First-principles data

Formula & Space group & Case & experiment & Theory & Remark & Result \\
\hline
LaIrP & I4₁md & - & - & PBE & - & density of states within about 0.2 eV of the Fermi level 0.584 states/eV per atom \\
PbCl2 & Fm-3m & (110) surface, 12.2 Å film & - & MACE-MPA-0 (machine-learned potential) & - & surface energy 0.2 J/m² \\
SnGeSe₄ & C2/m & 2D form, 2-layer & - & LDA & - & density of states within about 0.2 eV of the Fermi level 0.150 states/eV per atom \\
SiO₂ & Cc & (010)-oriented surface, film 8.8 angstroms in thickness & bulk SiO2 (phase not stated): band gap = 9.0 eV (300 K) & LDA & - & calculated band gap 1.7 eV \\
In2S3 & P61 & Al substituting for In (5-fold site), 1 in 12 & - & PBEsol & - & substitution energy -1.1 eV \\
Th₃Ge₂ & P4/mbm & - & - & PBEsol & - & formation energy -0.7 eV per atom \\
MoReS₄ & C2/m & - & - & PBE+D3(BJ) & - & volume 17 Å³ per atom \\
CoCdAs & P4/nmm & V(As)⁰, 24-site supercell, all Δμ = 0 relative to the elemental phases & - & PBEsol & - & formation energy 1.5 eV \\
Cs₂PtCl₆ & Fm3̄m & - & - & PBE & - & static dielectric constant 6 \\
AlGa₂BNP₃ & Pm & - & - & PBEsol & - & formation energy -0.4 eV per atom \\
YRu₃Al₂ & P6/mmm & - & - & PBE & doubtful: the average over energy may be far from the value at the Fermi level itself, and can even change the other way & density of states within about 0.4 eV of the Fermi level 1.104 states/eV per atom \\
MgZn3O4 & P3m1 & neutral O interstitial, 32-atom cell & Mg0.25Zn0.75O (alloy, wurtzite, P63mc): band gap = 3.8 eV (film, 300 K, optical absorption) & HSE06@PBE & - & calculated widest gap near the Fermi level 3.174 eV; calculated gap between filled and empty levels 3.174 eV \\
Au5CuSn6 & C2/m & Cd substituting for Au (site 1 of 3), 1 in 15 & - & r²SCAN+SOC & - & density of states within about 0.4 eV of the Fermi level 0.365 states/eV per atom \\
chalcopyrite CuGaSe₂ & - & (110)-oriented surface, film 6.0 angstroms in thickness & CuGaSe2 (I-42d): electron affinity = 4 eV & HSE06+D3(BJ) & - & electron affinity 4.4 eV \\
B2 NiMn & Pm-3m & - & - & PBEsol & - & formation energy 0.0 eV per atom \\
NaInOS & Pmm2 & In(Na)⁰, 32-site supercell, all Δμ = 0 relative to the elemental phases & - & PBEsol & doubtful: it includes the strain energy of another functional's geometry & formation energy 1.4 eV \\
CdZnSe₂ & Cm & (010)-oriented surface, film 8.3 angstroms in thickness & - & SevenNet-0 (machine-learned potential) & - & surface energy 0.2 J/m² \\
SnTaVS₆ & P312 & 2D form, 2-layer & - & PBE+D3(BJ) & doubtful: the cells may differ in a second way, such as a distortion that only some of them made, so their differences needn't come from the stated change & cleavage energy 0.4 J/m² \\
MnCl3 & P3212 & - & - & rVV10 & not the ground state & magnetic moment 1.0 μB per atom \\
Ca₂PbO₄ & Pbam & (010)-oriented surface, film 19.8 angstroms in thickness & - & HSE06@PBE & - & calculated smallest direct gap 2.858 eV \\
CaLiAs & P6̄2m & - & - & HSE06@PBE & - & calculated band gap 2.2 eV \\
KNaMn₂Fe₂As₄ & Cmm2 & - & - & LDA & doubtful: it includes the strain energy of another functional's geometry & formation energy -0.3 eV per atom \\
Sb₄SeS₅ & P1 & V(S)⁰ (site 2 of 5), calculated in a cell of 30 atoms & - & PBE+D3(BJ) & - & mean outward shift of the defect site's first shell of neighbours -0.114 Å; largest shift of a host atom 0.285 Å \\
Ba₄HfZrPb₂O₁₂ & I4/mmm & - & - & SCAN & doubtful: it includes the strain energy of another functional's geometry & energy of mixing from Ba2ZrPbO6 and Ba2HfPbO6 in the P4/mmm structure -0.436 meV/atom \\